DFT results

Crystal; Symmetry; Method; Average volume per atom [Å3/atom]; experiment
MnMoO4; I-4; r2SCAN+U+rVV10; 27.2; MnMoO4 (C2/m): volume = 14.23 Å³/atom (diffraction)